DFT results

PET-OMAD-S (machine-learned potential) run on CdSnAs2 [R-3m] finished: cell volume per atom = 22 Å³/atom
PBE run on Rb2HfI2Cl4 [I4/mmm] finished: cell volume per atom = 37 Å³/atom
PET-MAD-S 1.6 (machine-learned potential) run on low cristobalite (SiO2) finished: cell volume per atom = 14 Å³/atom; vs experiment: volume 14.11 Å³/atom (10 K, diffraction)
PBEsol run on CeZnSbO [P4/nmm] finished: cell volume per atom = 20 Å³/atom
PET-OMAD-S (machine-learned potential) run on Mg2GeSnN4 [Pc] finished: cell volume per atom = 13 Å³/atom
EAM (force field) run on CoNi4Cu [Cm] finished: cell volume per atom = 11 Å³/atom
PET-OMat-S (machine-learned potential) run on CoNiSi [Pmn21] finished: cell volume per atom = 11 Å³/atom
SevenNet-l3i5+D3(BJ) (machine-learned potential) run on Y4Bi2NbSbO14 [C2/m] finished: cell volume per atom = 14 Å³/atom
PBE run on Ga5AlPN5 [Cm] finished: cell volume per atom = 13 Å³/atom
PBEsol run on ordered Mo0.5W0.5Si2 [Cmmm] finished: cell volume per atom = 13 Å³/atom
r²SCAN run on Li2PtSb [F-43m] finished: cell volume per atom = 16 Å³/atom
PBE+D3(BJ) run on HfSeTe [Cm] finished: cell volume per atom = 27 Å³/atom
SevenNet-l3i5 (machine-learned potential) run on Mg4AgAu3 [Im-3m] finished: cell volume per atom = 18 Å³/atom
r²SCAN run on Pb5CdTe6 [C2/m] finished: cell volume per atom = 34 Å³/atom
PBE+D3(BJ) run on TiSSe [P3m1] finished: cell volume per atom = 19 Å³/atom
Stillinger-Weber (force field) run on HgCd2S2Se [P3m1] finished: cell volume per atom = 26 Å³/atom